| Compound | Space group | Theory | Theoretical band gap [eV] | experiment |
|---|---|---|---|---|
| SnZnRu4Ta2 | Fd-3m | HSE06 | 0.36 | - |
| rhombohedral perovskite AlLaO3 | - | DD-r2SCANH with spin-orbit coupling | 6.25 | band gap 5.6 eV (single crystal, optical measurement) |
| MnFeSi4 | Cmce | r2SCAN | 0.16 | - |
| Mo2S3 | P-1 | HSE06 | 0.09 | - |
| ScMg2AgS4 | Cmmm | HSE06 | 2.67 | - |
| Bi5O5ICl4 | P4/ncc | HSE06 | 3.35 | - |
| C | Fd-3m | HSE06 | 5.31 | band gap 5.47 eV (diamond, 300 K) |
| Mg2Na3KSi2S8 | P422 | r2SCAN+rVV10 | 3.28 | - |
| Au4Ba8AsP3 | Pm-3m | HSE06 | 0.96 | - |
| Ti3N7 | I4/mmm | r2SCAN | 0.00 | - |
| Au | Fm-3m | r2SCAN | 0.00 | band gap 0 eV (a metal, no gap) |
| zinc-blende GaP | F-43m | G0W0 with spin-orbit coupling | 2.39 | band gap 2.26 eV (cubic, 300 K) |
| molybdenite (MoS2) | P63/mmc | rev-vdW-DF2 | 0.91 | - |
| Mo2V2LiNaO12 | P-1 | r2SCAN+rVV10 | 3.18 | - |
| MoWSe2S2 | P-6m2 | HSE06 | 1.25 | MoWSe2S2 (alloy, P63/mmc): optical gap 1.74 eV (nanostructure, UV-Vis absorbance) |
| Fe2Ni | Cmcm | r2SCAN | 0.00 | - |